Task: estimate the PBE+U result for triclinic K4CoGe2O7 (#2).
Answer: volume 19.0 Å³ per atom

Q: What does DFT (r2SCAN) give for Ta6HfC7 (Immm)?
A: The volume is 11.3 Å³ per atom.

Q: What does vdW-DF-cx give for a sheet of Mo2SSe3 (-1.5% uniaxial strain along a shortest lattice vector) (remark: doubtful)?
A: The valence band maximum below the vacuum level is 5.38 eV.

Task: estimate the DFT-PBE result for marcasite-type OsAs2.
Answer: G_VRH 119.8 GPa and E_VRH 289.6 GPa

Q: What does DFT-PBE give for orthorhombic ScBN2 (#38) (remark: doubtful: it includes the strain energy of another functional's geometry)?
A: The E_f is -1.06 eV atom⁻¹.

In the lab, WSe2 (monolayer, P63/mmc) shows a hole mass of 0.45 m_e (monolayer, temperature dependence of Shubnikov-de Haas oscillation amplitude).
Task: estimate the GLLB-SC result for 2H-WSe2 (#194).
Answer: hole eff. mass (directional harmonic avg.) 0.861 m_0

Q: What does DFT-PBE give for TiZr2NbSi4 (Pmm2)?
A: The E_f is -0.48 eV atom⁻¹.

Task: estimate the GW (G0W0 from PBE) result for orthorhombic ordered Ge0.5Si0.5O2 (#65) (uniaxially strained by +2% along [001], zero transverse strain).
Answer: theoretical electronic band gap 4.92 eV

Task: estimate the revPBE result for orthorhombic Hf2TiMoSi4 (#47) (at 9 GPa).
Answer: theoretical electronic band gap 0.00 eV

Q: What does DFT (LDA) give for monoclinic Mg2SnGeO4 (#8) (uniaxially strained by -3% along [100], zero transverse strain)?
A: The conduction-band effective mass is 2.08 m_0.

Task: estimate the PET-OMat-S (machine-learned potential) result for Sn6PAs3 (R-3m).
Answer: E_f 0.18 eV atom⁻¹

In experiments on unstrained Cs2SnGeBr6 (alloy, Pm-3m), the band gap is 1.9 eV (diffuse reflectance).
Task: estimate the PBEsol0 result for tetragonal Cs2SnGeBr6 (#123) (same cell size and shape as Cs2SnGeI6).
Answer: theoretical electronic band gap 2.25 eV

Q: What does DFT-PBE give for hexagonal CoAg (#187)?
A: The volume is 14.6 Å³ per atom.

Q: What does DFT-PBEsol give for orthorhombic ordered Ti0.5Zr0.5Si (#26)?
A: The density of states within about 0.2 eV of the Fermi energy is 0.311 states/eV per atom.

Q: What does DFT (LDA) give for rhombohedral In3GaAs2Bi2 (#160)?
A: The G_VRH is 22.69 GPa, the E_VRH is 58.98 GPa, the second-order elastic constant C11 is 83.84 GPa, the second-order elastic constant C12 is 34.29 GPa, the second-order elastic constant C13 is 28.93 GPa and the second-order elastic constant C33 is 90.13 GPa.

Task: estimate the WC result for rhombohedral La2FeScO6 (#148) (+3% strain applied along the [0001] axis).
Answer: largest local spin magnetic moment μ_spin 3.990 μB

Task: estimate the DFT-PBE result for BaSb2 (P21/m) (+1.5% uniaxial strain along [010]) (remark: doubtful).
Answer: density of states within about 0.2 eV of the Fermi energy 0.146 states/eV per atom

Task: estimate the PET-OMat-S (machine-learned potential) result for hexagonal LaNiAl (#189).
Answer: E_f -0.51 eV atom⁻¹

Task: estimate the DFT-PBEsol result for monoclinic MnPd (#12) (at 12 GPa).
Answer: total magnetic moment per atom 0.00 Bohr magnetons per atom

Q: What does DFT (LDA) give for orthorhombic ordered Sc0.5Al0.5N (#33)?
A: The conduction-band effective mass is 1.32 m_0.

Task: estimate the DFT-PBEsol result for cubic Ge3N4 (#220) (remark: doubtful).
Answer: relative energy E_rel (reference: Fd-3m structure) -9.32 meV per atom

As measured, unstrained TmAgGe (P-62m) has a = 7.056, c = 4.145 Å (powder X-ray diffraction at room temperature).
Q: What does DFT (LDA) give for hexagonal TmAgGe (#189) (biaxial ε∥ = -4.5%, (0001) plane)?
A: The a-axis lattice constant is 6.593 Å, the lattice constant c is 4.370 Å, the mass density is 10.58 g cm⁻³, the mean distance to the closest neighbouring atom is 2.663 Å, the d_min(Ge–first shell) is 2.553 Å and the longest Ge–neighbour distance in the first coordination sphere is 2.934 Å.

Q: What does DFT-PBE give for monoclinic MnFeNi2 (#12) (remark: not the ground state)?
A: The density of states within about 0.2 eV of the Fermi energy is 1.510 states/eV per atom, the mean Fermi speed is 2.184 10⁵ m/s, the near-EF spin polarization is 6.35 % and the largest local spin magnetic moment μ_spin is 2.136 μB.

Task: estimate the PET-OMat-S (machine-learned potential) result for a nanosheet of CrSe2.
Answer: mean 2D Young's modulus 28.99 N/m

Task: estimate the PET-OMat-S (machine-learned potential) result for cubic Li2LaPb (#225).
Answer: volume 22.7 Å³ per atom

Task: estimate the DFT-PBE result for B2 SiRu.
Answer: volume 12.6 Å³ per atom

Q: What does DFT-PBEsol give for GaAlPSb (R3m) (-1.5% biaxial strain in the (10-10) plane) (remark: without LO-TO splitting)?
A: The ω_max(Γ) is 391 cm-1.

Q: What does DFT-PBEsol give for cubic MnRhNiPb (#216)?
A: The theoretical electronic band gap is 0.00 eV.

Q: What does DFT-PBE give for trigonal HfTiVN3 (#156) (+1.6% equibiaxial strain in (11-20), other strain components zero) (remark: doubtful)?
A: The density of states within about 0.2 eV of the Fermi energy is 0.536 states/eV per atom, the total energy per atom referenced to zero strain is 9.931 meV per atom and the direction-averaged in-plane stress σip (positive for tension) is 9.495 GPa.

Q: What does DFT-PBE give for cubic PbSn (#216)?
A: The density of states within about 0.2 eV of the Fermi energy is 0.225 states/eV per atom and the mean Fermi speed is 7.756 10⁵ m/s.

Q: What does SevenNet-0 (machine-learned potential) give for rhombohedral RuCo3Si4 (#146) (+1% strain applied along the [1-100] axis)?
A: The volume is 11.5 Å³ per atom.

Q: What does RPBE give for 4H-SiC?
A: The relative energy E_rel (reference: P3m1 structure) is -0.84 meV per atom.